DFT results

Calculations on titanium(III) nitride (ε = +3% along [001], all other strain components zero) with PET-OMat-S (machine-learned potential) (remark: without LO-TO splitting) yield an ω$_{max}$(Γ) of 482 cm^-1.

With PET-MAD-S 1.6 (machine-learned potential), we obtain for wurtzite zinc monosulfide (+1% biaxial strain parallel to (0001)) (remark: without LO-TO splitting) an ω$_{max}$(Γ) of 332 cm^-1. When unstrained ZnS (F-43m) is measured, the highest zone-centre phonon is 277 cm⁻¹ (Raman scattering at room temperature).